Simulation summary

hexagonal Au5Mo (P-62m), +2% biaxial strain in the (0001) plane
functional: r²SCAN
cell parameter a: 5.047 Å
unit-cell parameter c: 4.776 Å
theoretical density: 17.04 g/cc
average distance from each atom to its closest neighbor: 2.850 Å
minimum distance from Au to its nearest neighbors: 2.797 Å
maximum first-shell Au–neighbour separation r_max: 2.974 Å

HfZrTi2Pd2 (I4/mmm), I4/mmm order with 100% unlike pairs
functional: r²SCAN
cell parameter a: 4.504 Å
unit-cell parameter c: 21.07 Å
theoretical density: 8.986 g/cc
average distance from each atom to its closest neighbor: 2.814 Å

Zr3TaSi4C8 (P1)
functional: PBEsol
cell parameter a: 5.940 Å
cell parameter along the b axis: 5.974 Å
unit-cell parameter c: 6.611 Å
theoretical density: 5.552 g/cc
average distance from each atom to its closest neighbor: 1.952 Å

monoclinic ordered GaTa0.25Nb0.75O4 (C2), -1.2% uniaxial strain along [001]
functional: HSE06
cell parameter a: 9.167 Å
cell parameter along the b axis: 11.18 Å
unit-cell parameter c: 6.646 Å
theoretical density: 6.544 g/cc
average distance from each atom to its closest neighbor: 1.911 Å
minimum distance from Nb to its nearest neighbors: 1.879 Å

hexagonal RhScGe (P-62m), -0.8% uniaxial strain along [11-20]
functional: r²SCAN
cell parameter a: 6.658 Å
unit-cell parameter c: 3.852 Å
theoretical density: 7.464 g/cc
average distance from each atom to its closest neighbor: 2.609 Å
minimum distance from Rh to its nearest neighbors: 2.514 Å
maximum first-shell Rh–neighbour separation r_max: 3.108 Å
experiment: unstrained RhScGe (P-62m): a = 6.672, c = 3.794 Å

cubic CoTi (Pm-3m)
functional: PBEsol
cell parameter a: 2.940 Å
theoretical density: 6.978 g/cc
average distance from each atom to its closest neighbor: 2.546 Å
minimum distance from Co to its nearest neighbors: 2.546 Å
maximum first-shell Co–neighbour separation r_max: 2.546 Å
experiment: a = 2.993 Å (B2)

Fe2Si (P4/mmm), no spin
functional: PBEsol
cell parameter a: 2.663 Å
unit-cell parameter c: 8.613 Å
theoretical density: 7.602 g/cc
average distance from each atom to its closest neighbor: 2.343 Å
experiment: Fe2Si (phase not stated): density 7 g/cm³

monoclinic Ga4In2Te5Se (Cm), +1.5% biaxial strain in the (010) plane
functional: HSE06+D3
cell parameter a: 18.13 Å
cell parameter along the b axis: 4.091 Å
unit-cell parameter c: 10.83 Å
theoretical density: 5.224 g/cc
average distance from each atom to its closest neighbor: 2.615 Å
minimum distance from Se to its nearest neighbors: 2.453 Å

tetragonal ordered La2Ni3AuSi0.5Ge3.5 (I-42m)
functional: r²SCAN
cell parameter a: 5.996 Å
unit-cell parameter c: 19.80 Å
theoretical density: 8.575 g/cc
average distance from each atom to its closest neighbor: 2.582 Å
minimum distance from Au to its nearest neighbors: 2.555 Å
maximum first-shell Au–neighbour separation r_max: 2.556 Å

LaYScAlO6 (R3), -0.8% biaxial strain in the (0001) plane
functional: PBEsol
cell parameter a: 5.465 Å
unit-cell parameter c: 13.36 Å
theoretical density: 5.706 g/cc
average distance from each atom to its closest neighbor: 1.997 Å
minimum distance from Al to its nearest neighbors: 1.897 Å
maximum first-shell Al–neighbour separation r_max: 1.917 Å

orthorhombic VTi2HfO8 (C222), -0.8% biaxial strain in the (100) plane
functional: r²SCAN
cell parameter a: 5.474 Å
cell parameter along the b axis: 9.622 Å
unit-cell parameter c: 5.384 Å
theoretical density: 5.306 g/cc
average distance from each atom to its closest neighbor: 1.944 Å
minimum distance from V to its nearest neighbors: 1.914 Å

orthorhombic C2N2Se (Cmce), at 8 GPa
functional: r2SCAN+D3(BJ)
cell parameter a: 8.799 Å
cell parameter along the b axis: 6.473 Å
unit-cell parameter c: 10.53 Å
theoretical density: 2.903 g/cc
average distance from each atom to its closest neighbor: 1.286 Å
minimum distance from Se to its nearest neighbors: 1.833 Å

monoclinic AuNaTe2 (C2/m), +1% biaxial strain in the (001) plane
functional: r²SCAN
cell parameter a: 10.16 Å
cell parameter along the b axis: 4.130 Å
theoretical density: 6.170 g/cc
average distance from each atom to its closest neighbor: 2.834 Å
minimum distance from Au to its nearest neighbors: 2.694 Å
maximum first-shell Au–neighbour separation r_max: 2.694 Å

cubic AlIrZrBe (F-43m)
functional: r²SCAN
cell parameter a: 6.203 Å
theoretical density: 8.891 g/cc
average distance from each atom to its closest neighbor: 2.686 Å

orthorhombic LuLaMgO4 (Aem2), at 4 GPa
functional: r²SCAN
cell parameter a: 5.519 Å
cell parameter along the b axis: 5.355 Å
unit-cell parameter c: 11.82 Å
theoretical density: 7.648 g/cc
average distance from each atom to its closest neighbor: 2.062 Å
minimum distance from Mg to its nearest neighbors: 1.940 Å

trigonal Ge4SiC (P3m1), -1% biaxial strain in the (0001) plane
functional: r²SCAN
cell parameter a: 3.685 Å
unit-cell parameter c: 9.288 Å
theoretical density: 5.025 g/cc
average distance from each atom to its closest neighbor: 2.206 Å
minimum distance from Ge to its nearest neighbors: 2.009 Å
maximum first-shell Ge–neighbour separation r_max: 2.414 Å

rhombohedral VTiN2 (R-3m)
functional: r²SCAN
cell parameter a: 2.957 Å
unit-cell parameter c: 28.78 Å
theoretical density: 5.796 g/cc
average distance from each atom to its closest neighbor: 2.075 Å
minimum distance from N to its nearest neighbors: 2.058 Å
maximum first-shell N–neighbour separation r_max: 2.122 Å

orthorhombic MoTa2Ti (Immm)
functional: r²SCAN
cell parameter a: 3.250 Å
cell parameter along the b axis: 4.626 Å
unit-cell parameter c: 9.134 Å
theoretical density: 12.23 g/cc
average distance from each atom to its closest neighbor: 2.730 Å
shortest interatomic distance involving Mo: 2.698 Å

orthorhombic ordered K0.25Rb0.75LiTe (Fmm2)
functional: HSE06
cell parameter a: 9.834 Å
cell parameter along the b axis: 9.840 Å
unit-cell parameter c: 15.81 Å
theoretical density: 3.619 g/cc
average distance from each atom to its closest neighbor: 3.115 Å

Ru4NiAl5 (C2/m), +3% uniaxial strain along [010]
functional: r²SCAN
cell parameter a: 12.48 Å
cell parameter along the b axis: 4.314 Å
unit-cell parameter c: 5.089 Å
theoretical density: 7.533 g/cc
average distance from each atom to its closest neighbor: 2.523 Å
minimum distance from Al to its nearest neighbors: 2.512 Å

Cd5S3SeTe (R3m)
functional: r²SCAN
cell parameter a: 3.968 Å
unit-cell parameter c: 49.16 Å
theoretical density: 6.426 g/cc
average distance from each atom to its closest neighbor: 2.788 Å
minimum distance from Cd to its nearest neighbors: 2.744 Å
maximum first-shell Cd–neighbour separation r_max: 2.996 Å

triclinic Pd4Mn (P-1), +1% uniaxial strain along [010]
functional: r²SCAN
cell parameter a: 3.926 Å
cell parameter along the b axis: 4.824 Å
unit-cell parameter c: 4.766 Å
theoretical density: 10.64 g/cc
average distance from each atom to its closest neighbor: 2.752 Å
minimum distance from Pd to its nearest neighbors: 2.749 Å

triclinic ordered CsAl0.5Ga0.5C2O6 (P-1)
functional: r²SCAN
cell parameter a: 4.753 Å
cell parameter along the b axis: 7.375 Å
unit-cell parameter c: 8.242 Å
theoretical density: 3.729 g/cc
average distance from each atom to its closest neighbor: 1.524 Å
minimum distance from Cs to its nearest neighbors: 2.992 Å

monoclinic In2Ag3 (C2/m)
functional: r²SCAN
cell parameter a: 8.396 Å
cell parameter along the b axis: 5.789 Å
unit-cell parameter c: 4.659 Å
theoretical density: 8.890 g/cc
average distance from each atom to its closest neighbor: 2.796 Å
β (conventional cell): 114.1 °

Al2B3P4As (R3m)
functional: r²SCAN
cell parameter a: 3.492 Å
unit-cell parameter c: 43.87 Å
theoretical density: 3.067 g/cc
average distance from each atom to its closest neighbor: 2.087 Å
minimum distance from Al to its nearest neighbors: 2.249 Å
maximum first-shell Al–neighbour separation r_max: 2.373 Å

hexagonal CuNiSrSi (P6_3mc), -0.8% uniaxial strain along [11-20]
functional: r²SCAN
cell parameter a: 4.062 Å
unit-cell parameter c: 10.61 Å
theoretical density: 5.241 g/cc
average distance from each atom to its closest neighbor: 2.519 Å
minimum distance from Cu to its nearest neighbors: 2.386 Å
maximum first-shell Cu–neighbour separation r_max: 2.457 Å

SrNiO3 (P63mc), -2.25% biaxial strain in the (11-20) plane
functional: HSE06
cell parameter a: 5.327 Å
unit-cell parameter c: 4.670 Å
theoretical density: 5.534 g/cc
average distance from each atom to its closest neighbor: 2.003 Å
minimum distance from O to its nearest neighbors: 1.838 Å
maximum first-shell O–neighbour separation r_max: 1.847 Å

rhombohedral Ag3RhCa4 (R-3m)
functional: r²SCAN
cell parameter a: 5.109 Å
unit-cell parameter c: 24.99 Å
theoretical density: 5.175 g/cc
average distance from each atom to its closest neighbor: 3.029 Å

monoclinic ordered In0.5Al0.25Ga0.25S (C2), at 2 GPa
functional: PBEsol
cell parameter a: 9.666 Å
cell parameter along the b axis: 7.636 Å
unit-cell parameter c: 5.924 Å
theoretical density: 4.406 g/cc
average distance from each atom to its closest neighbor: 2.445 Å
minimum distance from Al to its nearest neighbors: 2.261 Å

NbW3Se5Te3 (P3m1), +3% uniaxial strain along [0001]
functional: r2SCAN+rVV10
cell parameter a: 3.420 Å
unit-cell parameter c: 27.76 Å
theoretical density: 8.398 g/cc
average distance from each atom to its closest neighbor: 2.601 Å
minimum distance from Se to its nearest neighbors: 2.547 Å
maximum first-shell Se–neighbour separation r_max: 2.570 Å

orthorhombic SnCoRhSrSi (Imm2)
functional: PBEsol
cell parameter a: 4.134 Å
cell parameter along the b axis: 4.137 Å
unit-cell parameter c: 11.06 Å
theoretical density: 6.955 g/cc
average distance from each atom to its closest neighbor: 2.546 Å

hexagonal AlZnV4C2 (P-6m2), +2% uniaxial strain along [1-100]
functional: r²SCAN
cell parameter a: 2.939 Å
unit-cell parameter c: 12.96 Å
theoretical density: 5.546 g/cc
average distance from each atom to its closest neighbor: 2.182 Å
minimum distance from Al to its nearest neighbors: 2.738 Å
maximum first-shell Al–neighbour separation r_max: 2.939 Å